Simulation summary

Experimentally, CuGaS2 (I-42d) has a band gap of 2.5 eV (10 K, free-exciton photoluminescence). hybrid DFT (HSE06) gives orthorhombic CuGaS2 (copper thiogallate) (Pna21, no. 33) a computed smallest direct band-gap energy Eg,dir of 2.27 eV.